Ag3GaI4 in Pm-3m was studied in HSE, where its calculated energy gap equals 0.00 eV.

Experiment gives Ga3SbP2 (alloy, F-43m) a band gap of 1.65 eV (film). Within HSE, Ga3SbP2 in Imm2 is found to have a calculated energy gap of 1.40 eV.

CaLu2O4 in Pnma was studied in HSE, where its calculated energy gap equals 5.35 eV.

NaPaPt4 in F-43m was studied in r²SCAN, where its calculated energy gap equals 0.00 eV.

Within HSE, K4BeAs2 in R-3m is found to have a calculated energy gap of 1.55 eV.

Cs3BiO4 in Pnma was studied in HSE, where its calculated energy gap equals 3.63 eV.

Within r²SCAN, NaAg3O2 in Ibam is found to have a calculated energy gap of 0.94 eV.

BiSbSe2S in Pnma was studied in HSE, where its calculated energy gap equals 1.40 eV.